Computed values

rock-salt ZnO (space group Fm-3m), F_i by r2SCAN, against HSE06's band edges => donor CTL below the CB minimum 0.56 eV, ionisation energy of the defect's deepest level with respect to the closer band edge 0.56 eV, acceptor charge transition level referenced to the VBM 2.17 eV
Zr2CuSi2 (space group C2/m) by DFT-r2SCAN (remark: −1.50 eV on another face) => meta-GGA (r2SCAN) adsorption energy for *F -2.533 eV
LuY15Mo16O48 (space group Cm) by r2SCAN+U => average volume per atom 12.3 A^3/atom
tetragonal TiZrPb2O6 (space group P4mm), O_i by DFT-r2SCAN => O–host binding energy for a single guest atom -1.06 eV, volume change on inserting one O atom 14.1 Å3, change in total magnetic moment of the cell on adding one O atom 0.00 μ_B
Sr2CuIn3 (space group P3m1) by r2SCAN+rVV10 => average volume per atom 28.0 A^3/atom
monoclinic Dy2O3, Li_i by DFT-r2SCAN (remark: may include the filling of a band) => Li–host binding energy for a single guest atom -1.98 eV, intercalation voltage for one added Li atom -1.98 V
Ni2Si (space group P-62m) by DFT-r2SCAN => magnetization M 0.00 μB/atom
triclinic Ti7ReC16O48 (space group P-1) by DFT-r2SCAN => average volume per atom 11.6 A^3/atom
CdC5N4H5Cl3 (space group P21/c) by a hybrid's calculation of manganese's light (HSE06 ΔSCF on r2SCAN+U's structure, scaled to measurement) => luminescence energy of divalent manganese 1.873 eV
monoclinic MoTa2Te6 (space group C2/m) by r2SCAN+D4 => exfoliation energy without dispersion correction 5.5 meV/Å^2
cubic K6OTe2 (space group Fm-3m) by r2SCAN+rVV10 => G-modulus 10 GPa, Young's modulus 24 GPa
tetragonal AgCu8 (space group I4/mmm) by DFT-r2SCAN => B0 154 GPa
tetragonal Ga15Zn8BiGe8N32 (space group I-4) by r2SCANh => computed VBM–CBM gap 1.51 eV
tetragonal SnZn2SiAs4 (space group I-4) by DFT-HSE06 => computed VBM–CBM gap 1.35 eV
tetragonal Zn2PdMg (space group I4/mmm) by r2SCAN+rVV10 => G-modulus 45 GPa, Young's modulus 120 GPa
hexagonal SnCuDy (space group P6_3mc), (0001) face by DFT-r2SCAN => E_surf 1.53 J m⁻²
rhombohedral Sb2Te3 (space group R-3m), Zn_Sb by a hydrogen-like model (on r2SCAN+rVV10's band mass) (remark: a hydrogen-like estimate) => acceptor charge transition level referenced to the VBM 0.00 eV, ionisation energy of the defect's deepest level with respect to the closer band edge 0.00 eV
monoclinic Cu2GeSeS2 (space group Cc), (001) face by r2SCAN+rVV10 (remark: may be polar) => E_surf 0.56 J m⁻²
wurtzite-derived Mg2SbN3 (space group Cmc21) by DFT-r2SCAN => density 4.36 g cm⁻³, energy above the convex hull of competing phases -8 meV atom⁻¹, crystal binding energy relative to isolated atoms 3.91 eV/atom
Ni3Fe4(PO4)6 (space group P-1) by r2SCAN+U => maximum magnetic moment on an individual atom 3.96 μ_B, volume magnetization μ0M 0.00 T, energy by which FM order is favored over the best competing order -17 meV per magnetic atom
orthorhombic Bi3RhMn (space group Cmmm) by r2SCAN+rVV10 => average vacancy-set energy 0.95 eV
orthorhombic Sc5Sb4Te (space group Immm) by r2SCAN+rVV10 (remark: 96% if the elements aren't told apart) => surface area fraction of the dominant form on the equilibrium crystal shape 63 %
Al31Ge16SbS16 (space group P2) by r2SCANh => computed VBM–CBM gap 1.36 eV
tetragonal Na2KBN2 (space group I4/mmm) by DFT-r2SCAN => G-modulus 9 GPa, Young's modulus 27 GPa
orthorhombic Mg5Sr (space group Pmma) by DFT-r2SCAN => G-modulus 13 GPa, Young's modulus 35 GPa
Ti5Al2Sn (space group Fmmm), (001) surface by DFT-r2SCAN => E_surf 1.62 J m⁻²
tetragonal Al7MgLa2 (space group P-4m2) by r2SCAN+rVV10 => formation energy per atom -0.37 eV/atom
tetragonal Cr2TeO6 (space group P4_2/mnm), (110) face by r2SCAN+U+rVV10 => E_vac − E_CBM (semilocal DFT) 5.12 eV, semilocal IP 7.27 eV
NbW5 (space group Cmmm), interstitial S by DFT-r2SCAN (remark: sensitive to the k-mesh) => S–host binding energy for a single guest atom -4.13 eV
tetragonal BeCdO2 (space group I-42d) by r2SCANh => magnetization M 0.00 μB/atom
monoclinic PbKF5 (space group C2/c) by DFT-HSE06 => computed minimum direct energy gap 5.13 eV
rhombohedral Bi2TeSe2 (space group R3m), (11-20) face by r2SCAN+rVV10 => E_surf 0.57 J m⁻²